CO2 (Pa-3): calculated and measured properties

Young's modulus. Calculations give 15.95 GPa with optB88-vdW, 11 GPa with r2SCAN, 19.39 GPa with LDA, 12.61 GPa with rVV10, 16.94 GPa with r2SCAN+D3(BJ), 16 GPa with r2SCAN+rVV10, 11.18 GPa with BEEF-vdW, 12.09 GPa with rev-vdW-DF2, 5.48 GPa with PET-OMat-S+D3(BJ) (machine-learned potential) and 12.87 GPa with vdW-DF-cx. Measurements give 13.12 GPa (solid, 80 K).

Volume. Calculations give 12.89 Å³/atom with SCAN+rVV10, 14.43 Å³/atom with vdW-DF2, 16.09 Å³/atom with BEEF-vdW, 13.43 Å³/atom with r2SCAN+rVV10, 16.29 Å³/atom with PBEsol, 13.98 Å³/atom with vdW-DF-cx, 14.46 Å³/atom with r2SCAN, 13.43 Å³/atom with r2SCAN+D4, 14.67 Å³/atom with PET-OMAD-S+D3(BJ) (machine-learned potential), 12.23 Å³/atom with LDA, 14.21 Å³/atom with SevenNet-l3i5+D3(BJ) (machine-learned potential), 13.92 Å³/atom with r2SCAN+D3(BJ)-ATM, 13.91 Å³/atom with rVV10 and 13.53 Å³/atom with r2SCAN+D3(BJ). Measurements give 14.82 Å³/atom (150 K, diffraction).

Debye temperature. Calculations give 258 K with r2SCAN+rVV10. In the lab it is 140 K (solid, calorimetric, from low-temperature heat capacity).

Longitudinal speed of sound. Calculations give 3.4 km/s with r2SCAN+rVV10. Experiment gives 2.9 km/s (80 K, sound velocity measurement by Yamashita and Kato).

Transverse speed of sound. Calculations give 1.85 km/s with r2SCAN+rVV10. In the lab it is 1.65 km/s (80 K, sound velocity measurement by Yamashita and Kato).

Density. Calculations give 1.75 g/cm³ with r2SCAN+D4, 1.597 g/cm³ with HSE06+D3, 1.5 g/cm³ with PBEsol, 1.81 g/cm³ with r2SCAN+rVV10, 1.66 g/cm³ with rev-vdW-DF2 and 1.68 g/cm³ with r2SCAN. In the lab it is 1.565 g/cm³ (solid, 193 K) and 1.568 g/cm³ (solid, solid).

Poisson's ratio. Calculations give 0.31 with vdW-DF-cx, 0.309 with BEEF-vdW, 0.312 with rVV10, 0.332 with LDA, 0.294 with rev-vdW-DF2, 0.299 with optB88-vdW, 0.284 with r2SCAN+D3(BJ), 0.361 with PET-OMat-S+D3(BJ) (machine-learned potential) and 0.297 with r2SCAN+rVV10. Measurements give 0.26 (80 K).

Lattice constant a. Calculations give 5.677 Å with HSE06+D3 and 5.403 Å with r2SCAN+rVV10. Measurements give 5.641 Å (cubic), 5.63 Å (pyrite type, solid) and 5.62 Å.

Bulk modulus. Calculations give 11.27 GPa with vdW-DF-cx, 9.74 GPa with BEEF-vdW, 6.59 GPa with PET-OMat-S+D3(BJ) (machine-learned potential), 8 GPa with r2SCAN, 9.78 GPa with rev-vdW-DF2, 11.19 GPa with rVV10, 19.24 GPa with LDA, 13.1 GPa with r2SCAN+D3(BJ), 13.2 GPa with optB88-vdW and 13 GPa with r2SCAN+rVV10. In the lab it is 6.1 GPa (I).